Boltzmann equation in the hybrid HSE06+D3 predicts that BiSe2 (C2/m) (temperature: 300) (remark: relaxed again to a volume 9% smaller than its try's) has a mean lattice thermal conductivity at 300 K by the Boltzmann equation in HSE06 of 1.08 W/(m K), a lattice thermal conductivity in its worst direction at 300 K by the Boltzmann equation in HSE06 of 0.617 W/(m K), a ratio of the best direction's lattice thermal conductivity to the worst's at 300 K by the Boltzmann equation in HSE06 of 2.59, a mean width of the phonons, as a share of their frequency, at 300 K by the Boltzmann equation in HSE06 of 3.55 % and a share of the lattice thermal conductivity that is tunnelling between modes at 300 K by the Boltzmann equation in HSE06 of 12.94 %.

Boltzmann equation in the hybrid HSE06 gives monoclinic Cu₂HgSnTe₃Se (Cm, monoclinic) (temperature: 300) (remark: k-mesh untested) a mean lattice thermal conductivity at 300 K by the Boltzmann equation in HSE06 of 2.16 W/(m K), a lattice thermal conductivity in its worst direction at 300 K by the Boltzmann equation in HSE06 of 1.90 W/(m K) and a ratio of the best direction's lattice thermal conductivity to the worst's at 300 K by the Boltzmann equation in HSE06 of 1.28.

Boltzmann equation in the hybrid HSE06 predicts that LiCuO (I4/mmm) (temperature: 300) has a mean lattice thermal conductivity at 300 K by the Boltzmann equation in HSE06 of 7.10 W/(m K), a lattice thermal conductivity in its worst direction at 300 K by the Boltzmann equation in HSE06 of 6.02 W/(m K), a ratio of the best direction's lattice thermal conductivity to the worst's at 300 K by the Boltzmann equation in HSE06 of 1.27, a mean width of the phonons, as a share of their frequency, at 300 K by the Boltzmann equation in HSE06 of 2.70 % and a share of the lattice thermal conductivity that is tunnelling between modes at 300 K by the Boltzmann equation in HSE06 of 4.32 %.

Boltzmann equation in the hybrid HSE06+D3 gives GaSe (P-6m2) (temperature: 300) a mean lattice thermal conductivity at 300 K by the Boltzmann equation in HSE06 of 16.89 W/(m K), a lattice thermal conductivity in its worst direction at 300 K by the Boltzmann equation in HSE06 of 2.63 W/(m K), a ratio of the best direction's lattice thermal conductivity to the worst's at 300 K by the Boltzmann equation in HSE06 of 9.13, a mean width of the phonons, as a share of their frequency, at 300 K by the Boltzmann equation in HSE06 of 0.71 % and a share of the lattice thermal conductivity that is tunnelling between modes at 300 K by the Boltzmann equation in HSE06 of 0.27 %. As measured, GaSe (P-6m2) has a thermal conductivity of 2 W/(m K) (single crystal, along c, 300 K, read from curves of Guseinov & Rasulov 1966).

Boltzmann equation in the hybrid HSE06 gives SrSb (P$\bar{6}$2m) (temperature: 300) (remark: k-mesh untested) a mean lattice thermal conductivity at 300 K by the Boltzmann equation in HSE06 of 2.60 W/(m K), a lattice thermal conductivity in its worst direction at 300 K by the Boltzmann equation in HSE06 of 2.57 W/(m K) and a ratio of the best direction's lattice thermal conductivity to the worst's at 300 K by the Boltzmann equation in HSE06 of 1.04.

Boltzmann equation in the hybrid HSE06+D3 gives HgZnSn2As4 (I-4) (temperature: 300) (remark: k-mesh untested) a mean lattice thermal conductivity at 300 K by the Boltzmann equation in HSE06 of 4.60 W/(m K), a lattice thermal conductivity in its worst direction at 300 K by the Boltzmann equation in HSE06 of 4.12 W/(m K) and a ratio of the best direction's lattice thermal conductivity to the worst's at 300 K by the Boltzmann equation in HSE06 of 1.17.

Boltzmann equation in the hybrid HSE06 gives K$_{2}$SnTe$_{5}$ (I4/mcm) (temperature: 300) a mean lattice thermal conductivity at 300 K by the Boltzmann equation in HSE06 of 0.50 W/(m K), a lattice thermal conductivity in its worst direction at 300 K by the Boltzmann equation in HSE06 of 0.31 W/(m K), a ratio of the best direction's lattice thermal conductivity to the worst's at 300 K by the Boltzmann equation in HSE06 of 2.86, a mean width of the phonons, as a share of their frequency, at 300 K by the Boltzmann equation in HSE06 of 5.70 % and a share of the lattice thermal conductivity that is tunnelling between modes at 300 K by the Boltzmann equation in HSE06 of 27.00 %.

Boltzmann equation in the hybrid HSE06 gives LiFe$_{2}$F$_{6}$ (P4$_{2}$nm) (temperature: 300) (remark: without scattering by spins) a mean lattice thermal conductivity at 300 K by the Boltzmann equation in HSE06 of 2.57 W/(m K), a lattice thermal conductivity in its worst direction at 300 K by the Boltzmann equation in HSE06 of 2.05 W/(m K) and a ratio of the best direction's lattice thermal conductivity to the worst's at 300 K by the Boltzmann equation in HSE06 of 1.38.

Boltzmann equation in the hybrid HSE06 predicts that CuGa$_{2}$AsTe$_{2}$ (I$\bar{4}$m2) (temperature: 300) has a mean lattice thermal conductivity at 300 K by the Boltzmann equation in HSE06 of 11.76 W/(m K), a lattice thermal conductivity in its worst direction at 300 K by the Boltzmann equation in HSE06 of 7.62 W/(m K), a ratio of the best direction's lattice thermal conductivity to the worst's at 300 K by the Boltzmann equation in HSE06 of 1.81, a mean width of the phonons, as a share of their frequency, at 300 K by the Boltzmann equation in HSE06 of 0.77 % and a share of the lattice thermal conductivity that is tunnelling between modes at 300 K by the Boltzmann equation in HSE06 of 0.56 %.

Boltzmann equation in the hybrid HSE06 gives GaTiO$_{3}$ (P$\bar{3}$) (temperature: 300) a mean lattice thermal conductivity at 300 K by the Boltzmann equation in HSE06 of 13.63 W/(m K), a lattice thermal conductivity in its worst direction at 300 K by the Boltzmann equation in HSE06 of 11.21 W/(m K), a ratio of the best direction's lattice thermal conductivity to the worst's at 300 K by the Boltzmann equation in HSE06 of 1.32 and a mean width of the phonons, as a share of their frequency, at 300 K by the Boltzmann equation in HSE06 of 3.18 %.

Boltzmann equation in the hybrid HSE06 predicts that Sr2MgWO6 (I4/m) (temperature: 300) has a mean lattice thermal conductivity at 300 K by the Boltzmann equation in HSE06 of 2.23 W/(m K), a lattice thermal conductivity in its worst direction at 300 K by the Boltzmann equation in HSE06 of 2.09 W/(m K), a ratio of the best direction's lattice thermal conductivity to the worst's at 300 K by the Boltzmann equation in HSE06 of 1.20, a mean width of the phonons, as a share of their frequency, at 300 K by the Boltzmann equation in HSE06 of 4.52 % and a share of the lattice thermal conductivity that is tunnelling between modes at 300 K by the Boltzmann equation in HSE06 of 20.16 %.

Boltzmann equation in the hybrid HSE06 gives ordered MgSn$_{0.5}$Si$_{0.5}$As$_{2}$ (I$\bar{4}$) (temperature: 300) a mean lattice thermal conductivity at 300 K by the Boltzmann equation in HSE06 of 13.99 W/(m K), a lattice thermal conductivity in its worst direction at 300 K by the Boltzmann equation in HSE06 of 13.90 W/(m K), a ratio of the best direction's lattice thermal conductivity to the worst's at 300 K by the Boltzmann equation in HSE06 of 1.02, a mean width of the phonons, as a share of their frequency, at 300 K by the Boltzmann equation in HSE06 of 0.62 % and a share of the lattice thermal conductivity that is tunnelling between modes at 300 K by the Boltzmann equation in HSE06 of 0.39 %.

Boltzmann equation in the hybrid HSE06 gives ScGa(BO$_{3}$)$_{2}$ (R$\bar{3}$) (temperature: 300) a mean lattice thermal conductivity at 300 K by the Boltzmann equation in HSE06 of 13.78 W/(m K), a lattice thermal conductivity in its worst direction at 300 K by the Boltzmann equation in HSE06 of 12.27 W/(m K), a ratio of the best direction's lattice thermal conductivity to the worst's at 300 K by the Boltzmann equation in HSE06 of 1.19, a mean width of the phonons, as a share of their frequency, at 300 K by the Boltzmann equation in HSE06 of 1.16 % and a share of the lattice thermal conductivity that is tunnelling between modes at 300 K by the Boltzmann equation in HSE06 of 2.50 %.

Boltzmann equation in the hybrid HSE06 gives AgIn$_{3}$P$_{2}$Te$_{2}$ (P$\bar{4}$m2) (temperature: 300) a mean lattice thermal conductivity at 300 K by the Boltzmann equation in HSE06 of 2.96 W/(m K), a lattice thermal conductivity in its worst direction at 300 K by the Boltzmann equation in HSE06 of 1.61 W/(m K), a ratio of the best direction's lattice thermal conductivity to the worst's at 300 K by the Boltzmann equation in HSE06 of 2.26, a mean width of the phonons, as a share of their frequency, at 300 K by the Boltzmann equation in HSE06 of 1.84 % and a share of the lattice thermal conductivity that is tunnelling between modes at 300 K by the Boltzmann equation in HSE06 of 2.14 %.

Boltzmann equation in the hybrid HSE06 predicts that Ti(SeO$_{3}$)$_{2}$ (P2$_{1}$/c) (temperature: 300, grain: 50) has a mean lattice thermal conductivity at 300 K by the Boltzmann equation in HSE06 of 2.64 W/(m K), a lattice thermal conductivity in its worst direction at 300 K by the Boltzmann equation in HSE06 of 2.19 W/(m K), a ratio of the best direction's lattice thermal conductivity to the worst's at 300 K by the Boltzmann equation in HSE06 of 1.49, a mean width of the phonons, as a share of their frequency, at 300 K by the Boltzmann equation in HSE06 of 3.06 %, a share of the lattice thermal conductivity that is tunnelling between modes at 300 K by the Boltzmann equation in HSE06 of 14.80 % and a mean lattice thermal conductivity in HSE06 at 300 K in grains of 50 nm of 2 W/(m K).

Boltzmann equation in the hybrid HSE06 predicts that Mg$_{2}$VN$_{3}$ (Cmc2$_{1}$) (temperature: 300) has a mean lattice thermal conductivity at 300 K by the Boltzmann equation in HSE06 of 33.88 W/(m K), a lattice thermal conductivity in its worst direction at 300 K by the Boltzmann equation in HSE06 of 29.67 W/(m K), a ratio of the best direction's lattice thermal conductivity to the worst's at 300 K by the Boltzmann equation in HSE06 of 1.23, a mean width of the phonons, as a share of their frequency, at 300 K by the Boltzmann equation in HSE06 of 0.78 % and a share of the lattice thermal conductivity that is tunnelling between modes at 300 K by the Boltzmann equation in HSE06 of 1.03 %.